{"compound": "rhombohedral Ra₃Y₄O₉", "space_group": "R32", "method": "r2SCAN+rVV10", "magnetization M [Bohr magnetons per atom]": 0.00}
{"compound": "monoclinic InV₄Te₈", "space_group": "C2/m", "method": "r2SCAN+rVV10", "remark": "the magnetic order is undecided", "magnetization M [Bohr magnetons per atom]": 0.55}
{"compound": "MgCuP", "space_group": "F-43m", "method": "r²SCAN", "bulk elastic modulus [GPa]": 97}
{"compound": "monoclinic Ag₂ZnMnO₄", "space_group": "P2/c", "method": "r2SCAN+U", "shear modulus G [GPa]": 40, "elastic modulus (E) [GPa]": 109}
{"compound": "monoclinic Cu₂MoO₅", "space_group": "C2/m", "method": "r2SCAN+U", "ρ [g/cm3]": 4.69, "ΔE vs. competing phases [meV/atom]": 28}
{"compound": "cubic MnNbF₆", "space_group": "Fm3̄m", "method": "r2SCAN+DMFT at 600 K", "relative DMFT spectral weight of the magnetic ions at the poorer gap edge (taken as 0 for no gap or a gap set by a wide band) [%]": 85}
{"compound": "monoclinic Na₃InZrSiO₄(PO₄)₂", "space_group": "Cc", "system": "(001) slab", "method": "r²SCAN", "remark": "perhaps lowered by a distortion", "surface energy σ [J m⁻²]": 0.94}
{"compound": "tetragonal ordered Fe₃Ge₀.₅Si₀.₅", "space_group": "P4/mmm", "method": "OFR2", "V/N [Å3/atom]": 10.9}
{"compound": "ErPbH", "space_group": "P-6m2", "method": "r2SCAN+rVV10", "ρ [g/cm3]": 10.86, "ΔE vs. competing phases [meV/atom]": -25, "electronic density of states at the Fermi level N(E_F) [per eV per atom]": 0.21}
{"compound": "rhombohedral Ga₂Zr₅N₃", "space_group": "R3̄m", "system": "(011̄8) slab", "method": "r²SCAN", "surface energy σ [J m⁻²]": 1.81}
{"compound": "trigonal Ba₅Pt₂O₉", "space_group": "P321", "method": "HSE", "calculated E_gap [eV]": 3.75}
{"compound": "monoclinic HfWO₄", "space_group": "C2/m", "method": "HSE", "calculated smallest direct band-gap energy E_g,dir [eV]": 1.54}
{"compound": "monoclinic GeMoO₄", "space_group": "C2/m", "method": "r2SCAN0", "formation energy [eV/atom]": -1.96}
{"compound": "triclinic AgMnF₆", "space_group": "P1̄", "method": "r²SCAN", "remark": "the magnetic order is undecided", "magnetization M [Bohr magnetons per atom]": 0.25}
{"compound": "alpha-strontium metasilicate", "method": "HSE", "V/N [Å3/atom]": 15.0, "experimental value": "volume = 14.92 Å³/atom (293 K, diffraction)"}
{"compound": "monoclinic Ti₄CO₅", "space_group": "C2/m", "method": "r²SCAN", "formation energy [eV/atom]": -2.75}
{"compound": "monoclinic Ag₂Ga₂Te₃S", "space_group": "C2", "method": "r²SCAN", "clamped-ion permittivity ε_∞ computed with the r2SCAN functional": 9.03}
{"compound": "CuV5O12", "space_group": "C2", "method": "HSE", "remark": "the magnetic order is undecided", "magnetization M [Bohr magnetons per atom]": 0.11}
{"compound": "orthorhombic InAsS", "space_group": "Pnma", "method": "r2SCAN+rVV10", "ρ [g/cm3]": 4.98, "ΔE vs. competing phases [meV/atom]": 58, "energy of cohesion [eV/atom]": 3.38}
{"compound": "ScWO4", "space_group": "Cmmm", "method": "r2SCAN+U", "bulk elastic modulus [GPa]": 218}
{"compound": "spinel cobalt rhodium oxide", "method": "r²SCAN", "ρ [g/cm3]": 7.10, "ΔE vs. competing phases [meV/atom]": 10, "energy of cohesion [eV/atom]": 4.84}
{"compound": "cubic ordered Hf₀.₇₅Ti₀.₂₅C", "space_group": "Pm3̄m", "method": "r2SCAN+DMFT at 600 K with a fixed double counting", "relative DMFT spectral weight of the magnetic ions at the poorer gap edge (taken as 0 for no gap or a gap set by a wide band) [%]": 0.00}
{"compound": "monoclinic BiInS", "space_group": "C2/m", "method": "HSE", "calculated smallest direct band-gap energy E_g,dir [eV]": 0.78}
{"compound": "hexagonal titanium(II) sulfide", "space_group": "P6₃/mmc", "method": "r²SCAN", "shear modulus G [GPa]": 83, "elastic modulus (E) [GPa]": 210}